Calculated properties

Experimentally, Sm2Ti2O5S2 (I4/mmm) has a volume of 15.22 Å³/atom (diffraction).
Q: What does DFT (LDA) give for Sm2Ti2O5S2 [I4/mmm]?
A: The volume is 14.6 Å³ per atom.

When LaP (Fm-3m) is measured, the volume is 27.18 Å³/atom (diffraction).
Q: What does vdW-DF3-opt2 give for rock-salt LaP [Fm$\bar{3}$m, cubic]?
A: The volume is 27.2 Å³ per atom.